Computed values

## ZrTa3Nb4N8 (P3m1), -0.75% biaxial strain in the (0001) plane
PBE results
volume: 10.8 Å³ per atom

## Rb4PdPtC4 (C2/m), +4.5% shear strain between [010] and [100]
PBEsol results
energy relative to the unstrained cell: 1.586 meV/atom
shear stress: 0.446 GPa

## Ge5SiN8 (F-43m), +1% biaxial strain in the (111) plane
PBE results
volume: 10.1 Å³ per atom

## body-centered cubic Mo
PBEsol results
volume: 15.4 Å³ per atom
experiment: volume = 15.59 Å³/atom (diffraction)

## L11 CuPt (R-3m)
PBE results
lattice constant a: 2.736 Å
lattice constant c: 12.96 Å
density: 15.34 g/cm³
mean distance to the nearest neighbour: 2.676 Å
shortest distance from Pt to another atom: 2.676 Å
experiment: a = 2.7, c = 12.9 Å (L1_1 (rhombohedral, ordered)); CuPt (hongshiite, R-3m): density = 15.75 g/cm³

## CaZn2PBi (Pmmm)
PET-MAD-S 1.6 (machine-learned potential) results
energy of formation: -0.46 eV per atom

## TiZrPb2O6 (I4mm)
PBEsol results
volume: 13.3 Å³ per atom

## WHfC2 (P-6m2)
PET-OMat-S (machine-learned potential) results
volume: 13.3 Å³ per atom

## orthorhombic PtSi, -1.2% equibiaxial strain in (001)
MACE-MPA-0 (machine-learned potential) results
volume: 15.0 Å³ per atom
experiment: unstrained PtSi (Pnma): volume = 14.79 Å³/atom (diffraction)

## Tl3VSe4 (I-43m)
WC results
hole mass (harmonic mean over directions): 1.046 m_e

## PbVCSn (P3m1)
rev-vdW-DF2 results
density of states within about 0.4 eV of the Fermi level: 0.648 states/eV per atom

## thortveitite-type Cd2As2O7, -0.75% equibiaxial strain in (001)
LDA results
mean electron mass: 0.28 electron masses

## Cu4WTi (F-43m)
EAM (force field) results
bulk modulus: 154 GPa

## Ba3Fe2O6 (I4/mmm)
PET-OMat-S (machine-learned potential) results
lowest optical phonon at the zone centre (negative if imaginary): 66.52 cm⁻¹

## Hf2BiKO6 (Pmm2)
PET-OMat-S (machine-learned potential) results
volume: 14.4 Å³ per atom

## Cs4HFCl2 (Cmmm)
SevenNet-0 (machine-learned potential) results
remark: without LO-TO splitting
top optical phonon: 684 cm⁻¹